{"formula": "rhombohedral HfSiC2", "sg": "R3m", "case": "+2.25% uniaxial strain along [0001]", "xc": "PET-OMAD-S (machine-learned potential)", "volume per atom [Å³ per atom]": 13.2}
{"formula": "Ga2TeS", "sg": "P4/mmm", "xc": "MACE-MPA-0 (machine-learned potential)", "volume per atom [Å³ per atom]": 22.9}
{"formula": "Mg2Hg2SeTe3", "sg": "P3m1", "xc": "MACE-MPA-0 (machine-learned potential)", "volume per atom [Å³ per atom]": 34.4}
{"formula": "rhombohedral Na3VTe4", "sg": "R3m", "case": "at 1.5 GPa", "xc": "PBEsol", "volume per atom [Å³ per atom]": 27.5}
{"formula": "Ni5AgIn9", "sg": "P31m", "xc": "r2SCAN", "volume per atom [Å³ per atom]": 18.3}
{"formula": "monoclinic CdN3", "sg": "P2_1/c", "case": "at 8 GPa", "xc": "r2SCAN+D3(BJ)", "volume per atom [Å³ per atom]": 12.7}
{"formula": "tetragonal CeRu2Sb2", "sg": "I4/mmm", "xc": "r2SCAN", "volume per atom [Å³ per atom]": 21.6}
{"formula": "cubic MnTcF6", "sg": "Fm-3m", "case": "no spin", "xc": "PBEsol", "volume per atom [Å³ per atom]": 14.0}
{"formula": "hexagonal TaNb2WS8", "sg": "P-6m2", "xc": "r2SCAN+rVV10", "volume per atom [Å³ per atom]": 19.3}
{"formula": "C5H5NTe3", "sg": "P-1", "case": "at 1.5 GPa", "xc": "rVV10", "volume per atom [Å³ per atom]": 13.8}
{"formula": "ZrFeGa5", "sg": "P4/mmm", "xc": "PBEsol", "volume per atom [Å³ per atom]": 15.7}
{"formula": "tetragonal ordered Cs0.5K0.5TlSe2", "sg": "I4", "xc": "PET-MAD-S 1.6+D3(BJ) (machine-learned potential)", "volume per atom [Å³ per atom]": 31.4}
{"formula": "tetragonal Lu2NO", "sg": "P4/mmm", "xc": "PBEsol", "volume per atom [Å³ per atom]": 12.7}
{"formula": "trigonal CaCu2Zn3O6", "sg": "P31m", "xc": "MACE-MPA-0 (machine-learned potential)", "volume per atom [Å³ per atom]": 13.0}
{"formula": "monoclinic Pd5Ag", "sg": "C2/m", "xc": "PBEsol", "volume per atom [Å³ per atom]": 14.9}
{"formula": "tetragonal HfVSb", "sg": "I4/mmm", "xc": "PBEsol", "volume per atom [Å³ per atom]": 18.7}
{"formula": "orthorhombic CoSn4", "sg": "Ccce", "xc": "r2SCAN", "volume per atom [Å³ per atom]": 22.2}
{"formula": "tetragonal Np2Rh2Sn", "sg": "P4/mbm", "case": "+2% uniaxial strain along [001]", "xc": "r2SCAN", "volume per atom [Å³ per atom]": 21.3}
{"formula": "monoclinic C20H18", "sg": "C2", "case": "+1.2% biaxial strain in the (001) plane", "xc": "r2SCAN+D3(BJ)", "volume per atom [Å³ per atom]": 8.8, "measured": "unstrained C20H18 (C2): volume 9.16 Å³/atom (130 K, diffraction)"}
{"formula": "cubic LiRuNiGa", "sg": "F-43m", "xc": "HSE06", "volume per atom [Å³ per atom]": 12.0}
{"formula": "monoclinic Ni3Ag6InSb", "sg": "Cm", "case": "-1% uniaxial strain along [010]", "xc": "HSE06", "volume per atom [Å³ per atom]": 16.3}
{"formula": "tetragonal IrNi6Ag", "sg": "P4/mmm", "xc": "SevenNet-0 (machine-learned potential)", "volume per atom [Å³ per atom]": 12.1}
{"formula": "B1 CaO", "case": "-3.6% biaxial strain in the (110) plane", "xc": "r2SCAN", "volume per atom [Å³ per atom]": 13.1, "measured": "unstrained CaO (Fm-3m): volume 13.92 Å³/atom (300 K, diffraction)"}
{"formula": "rhombohedral ordered Mg0.5Zn0.5Se", "sg": "R3m", "xc": "PBEsol", "volume per atom [Å³ per atom]": 24.2}
{"formula": "Al6MoO12", "sg": "R-3", "xc": "MS1", "volume per atom [Å³ per atom]": 9.1}
{"formula": "hexagonal Cr2MoVN4", "sg": "P-6m2", "case": "-0.75% biaxial strain in the (0001) plane", "xc": "vdW-DF2", "volume per atom [Å³ per atom]": 9.3}
{"formula": "rhombohedral Ca3Ni2O6", "sg": "R-3c", "xc": "r2SCAN", "volume per atom [Å³ per atom]": 11.2}
{"formula": "tetragonal Mo2Ru", "sg": "I4/mmm", "xc": "PET-OMAD-S (machine-learned potential)", "volume per atom [Å³ per atom]": 14.9}
{"formula": "A7 P", "sg": "R-3m", "xc": "rev-vdW-DF2", "volume per atom [Å³ per atom]": 16.1, "measured": "P (Cmce): volume 19.03 Å³/atom (293 K, diffraction)"}
{"formula": "matlockite-type PbFBr", "xc": "r2SCAN+rVV10", "volume per atom [Å³ per atom]": 21.9, "measured": "volume 22.10 Å³/atom (diffraction)"}
{"formula": "orthorhombic Al8SiCN4S2", "sg": "Amm2", "case": "-4.5% uniaxial strain along [100]", "xc": "r2SCAN", "volume per atom [Å³ per atom]": 13.5}
{"formula": "CrNb4", "sg": "C2/m", "xc": "r2SCAN", "volume per atom [Å³ per atom]": 16.7}